DFT results

We ran SCAN on 4H-GaSe and found that its theoretical minimum vertical band gap is 1.367 eV. In the lab, GaSe (P63mc) shows a band gap of 2.3 eV (film, 3 layers, 77 K, scanning tunnelling spectroscopy).
When RbCs₃As₄H₄ [P1] is calculated with DD-RSH-CAM+SOC, the theoretical minimum vertical band gap is 2.148 eV.